Calculated properties

| crystal | space group | case | experiment | method | remark | result |
|---|---|---|---|---|---|---|
| Pd2InSe3(0001) | P-3m1, #164 | - | - | r2SCAN | - | E_vac − EF 4.7 eV |
| In2AsS | P4/mmm, #123 | - | - | PBEsol | - | smallest principal value of the phonon-limited resistivity tensor at 300 K 13.02 μΩ·cm; ratio of the largest to the smallest principal resistivity 1.19; phonon-limited electrical resistivity at 77 K from the Ziman formula 2.28 μΩ·cm; temperature coefficient of the phonon-limited resistivity at 300 K 0.360 % per K; Drude relaxation time at 300 K 9.4 fs; plasma frequency (PBEsol) 5.98 eV |
| zinc-blende ZnS | F-43m, #216 | - | thermal conductivity 26.6 W/(m K) (cubic, single crystal, 298 K) | Boltzmann equation in r²SCAN | - | ratio of largest to smallest principal lattice thermal conductivity at 300 K from the phonon Boltzmann equation at the r²SCAN level 1.00; smallest principal value of the lattice thermal conductivity tensor at 300 K from the Boltzmann transport equation with r²SCAN 36.06 W/(m K); mean relative phonon linewidth at 300 K (r2SCAN) 1.8 %; isotropic average of the lattice thermal conductivity tensor at 300 K (Boltzmann transport, r2SCAN meta-GGA) 36.06 W/(m K) |
| GaCrSe3 | Pnma, #62 | - | volume 23.41 Å³/atom (diffraction) | r²SCAN+rVV10 | - | mean atomic volume 24 A^3/atom |
| Ca2ZrO4 | P4122, #91 | - | - | r²SCANh | - | magnetic moment 0.0 μ_B/atom |
| ordered Mg0.5Zn0.5S | Pna21, #33 | - | - | B3LYP | - | calculated minimum vertical gap between the valence and conduction bands 4.17 eV; volumetric mass density 2.91 g/cc; ΔE vs. competing phases 8 meV atom⁻¹ |
| CsSmMnSe3 | Cmcm | - | - | r²SCAN+rVV10 | 4f moments left out | magnetic moment 0.0 μ_B/atom |
| InAsO3(21-31) | R3m, #160 | - | - | r2SCAN | - | surface formation energy 0.9 J m⁻² |
| TiNiSi-type LaPdSn(210) | - | - | - | r2SCAN | - | surface formation energy 0.9 J m⁻² |
| Gd2Zn6Ge3 | P-62m, #189 | - | - | r2SCAN | - | magnetic moment 0.0 μ_B/atom |
| Dy4P3 | R-3m | (01-15) surface | - | r2SCAN | - | surface formation energy 1.0 J m⁻² |
| V8Sn | R-3 | (10-11) surface | - | PBEsol | - | surface formation energy 2.3 J m⁻² |
| Ag3VO4 | C2/c | (11-1) surface | - | r2SCAN | - | surface formation energy 0.4 J m⁻² |
| ScAlCO | R-3m, #166 | temperature: 300, grain: 20 | - | HSE06 | - | highest principal lattice thermal conductivity at 300 K from the Peierls–Boltzmann equation with the HSE06 hybrid functional 20.77 W/(m K); Tr(κL)/3 of the isotope-pure crystal at 300 K from the phonon Boltzmann equation with HSE06 19.75 W/(m K); four-phonon scattering rate normalized to the total rate for heat-carrying phonons at 300 K (BTE at the HSE06 level) 3.9 %; phonon MFP at 50% of cumulative κL at 300 K from the HSE06 Boltzmann transport equation 58.1 nm; phonon thermal conductivity along a at 300 K from the BTE with HSE06 force constants 20.77 W/(m K); bb component of the lattice thermal conductivity tensor at 300 K (BTE with HSE06 force constants) 20.77 W/(m K) |
| Mn3Pd5(221) | Cmmm, #65 | - | - | r2SCAN | - | surface formation energy 1.6 J m⁻² |
| Er2FeGa8 | P4/mmm, #123 | - | - | r2SCAN | 4f moments left out | magnetic moment 0.0 μ_B/atom |